Computed values

1. cubic Se (Pm-3m, No. 221): GGA-PBEsol cell volume per atom 21.6 Å3/atom; vs expt.: Se (P21/c): volume 30.28 Å³/atom (diffraction)
2. rhombohedral BiNaS2(11-20) slab (R-3m, No. 166), 4.0 Å thick: GGA-PBEsol average distance from each atom to its closest neighbor 2.569 Å, film thickness (nucleus to nucleus) 1.660 Å, shortest interatomic distance 2.517 Å
3. hexagonal In9Ni2K (P6/mmm, No. 191): GGA-PBEsol D(E) averaged from about 0.4 eV below to about 0.4 eV above E_F 0.342 states/eV per atom
4. rhombohedral ZnMgO2(11-20) slab (R-3m, No. 166), 5.9 Å thick: HSE06@PBE E_vac − E_CBM 3.37 eV
5. InGaAlN3 (P3m1), (11-20) surface, 4.9 Å film: PBE+D3 calculated smallest direct gap 0.793 eV
6. orthorhombic Si2GeSn (Pmm2, No. 25), neutral missing Si atom (VSi) (next to 2 Si and 2 Sn), +2% biaxial strain in the (001) plane ({001} in the parent tetragonal cell), 32-atom supercell, referenced to the pure elements: PET-OMAD-S (machine-learned potential) ΔE_f 1.84 eV
7. trigonal Si6GeC5 (P31m, No. 157), neutral H interstitial defect (H_i), simulation box of 36 atoms: r²SCAN calculated maximum gap around the Fermi energy 0.649 eV, calculated E_LUMO − E_HOMO 0.129 eV
8. hexagonal VGaC2(11-20) slab (P63mc, No. 186), 4.9 Å thick: revPBE (remark: doubtful: it includes the strain energy of another functional's geometry) surface formation energy 1.70 J/m2
9. TiNiSi4 (R-3m): GGA-PBE D(E) averaged from about 0.4 eV below to about 0.4 eV above E_F 0.363 states/eV per atom
10. hexagonal VTl2CS (P-6m2, No. 187): GGA-PBEsol single-crystal elastic constant C13 37.98 GPa, single-crystal elastic constant C33 162.8 GPa, single-crystal elastic constant C44 16.01 GPa, maximum spin magnetic moment on a single atom 0.695 μB
11. Rb3CsCl3I (Pm-3m), Se substituting for I, 1 in 4: GGA-PBE energy of substitution 2.37 eV
12. chalcopyrite MgSiN2 (I-42d, No. 122), neutral Mg antisite on the Si site (MgSi), simulation box of 32 atoms: GGA-PBE (remark: doubtful: a missing or small moment may come from starting with too little spin, or none) total spin magnetic moment of the cell 0.000 μB, maximum spin magnetic moment on a single atom 0.000 μB
13. pyrite-type PdAs2: r²SCAN a-axis lattice constant 6.029 Å, volumetric mass density 7.766 g/cm^3, average distance from each atom to its closest neighbor 2.454 Å, shortest interatomic distance 2.422 Å; vs expt.: a = 5.97 Å (C2 (pyrite type)), density 7.93 g/cm³ (pyrite, single crystal, calculated from the measured unit cell)
14. Bi2InSbTe6 (Pm), sheet, 1 layer: MACE-MPA-0+D3(BJ) (machine-learned potential) cleavage energy 0.49 J/m2
15. monoclinic SnZrS2Se2 (Cm, No. 8), 2D form, 2L: r2SCAN+rVV10 (remark: doubtful) electron work function 6.26 eV
16. monoclinic CdGeS2 (Pm, No. 6): r²SCAN (remark: doubtful: it includes the strain energy of another functional's geometry) E_mix (ref. GeS and CdS, both R3m) -12.14 meV per atom
17. trigonal Ga2PSb (P3m1, No. 156): DFT-LDA D(E) averaged from about 0.2 eV below to about 0.2 eV above E_F 0.056 states/eV per atom
18. marcasite FeS2: SevenNet-l3i5 (machine-learned potential) cell volume per atom 13.6 Å3/atom; vs expt.: volume 13.61 Å³/atom (diffraction)
19. trigonal Sr2H3I (P-3m1, No. 164), neutral missing I atom (VI), simulation box of 24 atoms: GGA-PBE calculated maximum gap around the Fermi energy 0.266 eV, calculated E_LUMO − E_HOMO 0.000 eV
20. Ga5P3As2 (Cm), neutral As vacancy (site 1 of 2), 30-atom cell, from the pure elements: PBEsol+D3(BJ) (remark: doubtful: it includes the strain energy of another functional's geometry) ΔE_f 2.97 eV
21. ZnCdHg2S3Se (Pmm2): Stillinger-Weber (force field) Voigt–Reuss–Hill shear modulus 23.69 GPa, VRH-averaged elastic modulus E 63.20 GPa, highest Gamma-point phonon wavenumber of the calculated cell 422.7 cm^-1, E_mix (ref. Cd2Hg2S3Se and Zn2Hg2S3Se, both Pmm2) 0.141 meV per atom, ν (Hill average) 0.334, longitudinal sound speed in the polycrystalline material 3.840 km/s
22. tetragonal Co2Fe3(001) slab (I4/mmm, No. 139), 7.0 Å thick: PET-OMat-S (machine-learned potential) surface formation energy 2.69 J/m2
23. rock-salt LaSe (Fm-3m), (110) surface, 10.6 Å film: r²SCAN electron work function 2.26 eV
24. R8 Si (R-3, No. 148): HSE calculated band gap 0.23 eV; vs expt.: Si (Fd-3m): band gap 1.09 eV (pure)